{"formula": "yttrium orthotantalate", "sg": "Cmmm, No. 65", "xc": "DFT (PBE)", "bulk modulus K [GPa]": 172}
{"formula": "PbSi4C5", "sg": "I-4, No. 82", "xc": "GFN1-xTB (tight binding)", "bulk modulus K [GPa]": 185}
{"formula": "hafnium germanate", "sg": "C2/m, No. 12", "measured": "HfGeO4 (I41/a): bulk modulus = 242 GPa (high-pressure angle-dispersive powder X-ray diffraction)", "xc": "DFT (PBEsol)", "bulk modulus K [GPa]": 150}
{"formula": "intermetallic FeCo3", "sg": "Pm-3m, No. 221", "xc": "DFT (PBEsol)", "bulk modulus K [GPa]": 223}
{"formula": "ordered In0.75Ga0.25N", "sg": "R3m, No. 160", "xc": "DFT (PBEsol)", "bulk modulus K [GPa]": 144}
{"formula": "barium tin titanium oxide BaSnTi2O6", "sg": "P4/mmm, No. 123", "xc": "DFT (PBEsol)", "bulk modulus K [GPa]": 185}
{"formula": "hexagonal WO3", "sg": "P6/mmm", "measured": "WO3 (P21/c): bulk modulus = 27 GPa", "xc": "DFT (PBEsol)", "bulk modulus K [GPa]": 186}
{"formula": "Cd2MgSSe2", "sg": "I-4m2, No. 119", "xc": "r2SCAN meta-GGA", "bulk modulus K [GPa]": 54}
{"formula": "rock-salt scandium(III) nitride", "sg": "Fm-3m, No. 225", "measured": "bulk modulus = 221 GPa (powder, synchrotron XRD in a diamond anvil cell to 53.9 GPa)", "xc": "revTPSS", "bulk modulus K [GPa]": 207}
{"formula": "Cu2ScN2I", "sg": "I-4m2, No. 119", "xc": "SevenNet-l3i5 (machine-learned potential)", "bulk modulus K [GPa]": 127}
{"formula": "cubic cadmium(II) sulfide", "sg": "F-43m, No. 216", "measured": "CdS (P63mc): bulk modulus = 60.7 GPa", "xc": "r2SCAN meta-GGA", "bulk modulus K [GPa]": 61}
{"formula": "lead germanide PbGe5", "sg": "P3m1, No. 156", "xc": "MACE-MPA-0 (machine-learned potential)", "bulk modulus K [GPa]": 56}